When the Ti-Ta-Al compound TiTaAl2 [I4/mmm, No. 139] is calculated with r2SCAN meta-GGA, the calculated bandgap energy is 0.00 eV.

We ran HSE06@PBE on YGaN2 (yttrium gallium nitride) [I4_1/amd, No. 141] (in the YInN2 lattice) and found that its calculated bandgap energy is 1.51 eV.

We ran HSE06@PBE on HgCd3S2Se2 [Pmm2, No. 25] (in the HgZn3S2Se2 lattice) and found that its calculated bandgap energy is 1.49 eV.

When K3TaO8 (potassium tantalum oxide) [I-42m, No. 121] is calculated with r2SCAN meta-GGA, the calculated bandgap energy is 3.94 eV.

We ran DFT-LDA on As2Se3 [C2/m, No. 12] (biaxially strained by +1% in the (100) plane) and found that its calculated bandgap energy is 0.38 eV. As measured, unstrained As2Se3 (amorphous) has an optical gap of 1.75 eV (approximate).

We ran HSE06@PBE on InBN2 [P3m1] and found that its calculated bandgap energy is 1.88 eV.

When a 2D form of FeBi2Se4 (iron bismuth selenide) (+6% in-plane biaxial strain) is calculated with MS2, the calculated bandgap energy is 0.00 eV.

We ran PBE0@PBE on spinel Sn3N4 and found that its calculated bandgap energy is 2.20 eV. Experiment gives it a band gap of 1.55 eV (γ, spinel).

When InNa2AgO2 (indium sodium silver oxide) [I4mm, No. 107] is calculated with DFT (PBE), the calculated bandgap energy is 0.27 eV.

We ran HSE06 hybrid DFT on Sr3ZrTi2O9 (strontium zirconium titanium oxide) [P-3m1, No. 164] (shear strain of +2.25% between the [11-20] and [0001] directions) and found that its calculated bandgap energy is 3.69 eV.

When the Ru-Cu-Al compound RuCu2Al6 [I4/mmm, No. 139] (P = 4.5 GPa) is calculated with DFT-LDA, the calculated bandgap energy is 0.00 eV.

When CoNi4Si10 (cobalt nickel silicide) [I4/mmm, No. 139] (biaxially strained by +1% in the (001) plane) is calculated with DFT (PBEsol), the calculated bandgap energy is 0.00 eV.

When CuPt-type In0.5Al0.5P is calculated with HSE06 hybrid DFT, the calculated bandgap energy is 2.07 eV. As measured, In0.5Al0.5P (alloy, F-43m) has a smallest direct gap of 2.61 eV (film, 6e+17 carriers per cm³, p-type cladding layer in laser structure, photoreflectance).

When WNb2CN2 [C2, No. 5] is calculated with rSCAN, the calculated bandgap energy is 0.00 eV.

We ran vdW-DF on ordered In0.5Sc0.5N [Pna2_1, No. 33] (+2.4% strain along [100], no Poisson relaxation) and found that its calculated bandgap energy is 2.14 eV.

We ran PBEsol+D3 on BeZn3S4 [P3m1] (+2% biaxial strain in the (11-20) plane, other dimensions held) and found that its calculated bandgap energy is 2.22 eV.

When SrPbSn2O6 (strontium lead tin oxide) [I-42m, No. 121] (-1.5% [110] uniaxial strain) is calculated with HSE06@PBE, the calculated bandgap energy is 2.46 eV.

We ran PBE+D3(BJ) on In3Li5O4 (indium lithium oxide) [C2/m, No. 12] and found that its calculated bandgap energy is 0.00 eV.

We ran DFT (PBEsol) on VAlO3 (vanadium aluminum oxide) [R-3, No. 148] (biaxially strained by -4.5% in the (0001) plane) and found that its calculated bandgap energy is 0.00 eV.

When PbTiCSe [P3m1, No. 156] is calculated with DFT (PBE), the calculated bandgap energy is 0.00 eV.

When LaLuAl2O6 (lanthanum lutetium aluminum oxide) [P-3m1, No. 164] (P = 9 GPa) is calculated with DFT-LDA, the calculated bandgap energy is 3.47 eV.

When Pb2HfTiO6 (lead hafnium titanium oxide) [P4/mmm, No. 123] is calculated with DFT-LDA, the calculated bandgap energy is 1.63 eV.

When PbSnO3 [P4mm] is calculated with r2SCAN meta-GGA, the calculated bandgap energy is 1.71 eV. In experiments on PbSnO3 (Fd-3m), the band gap is 2.8 eV (powder, UV-vis diffuse reflectance).

When Na2Sr2CS [P-6, No. 174] (-1.5% [0001] uniaxial strain) is calculated with DFT (PBEsol), the calculated bandgap energy is 0.00 eV.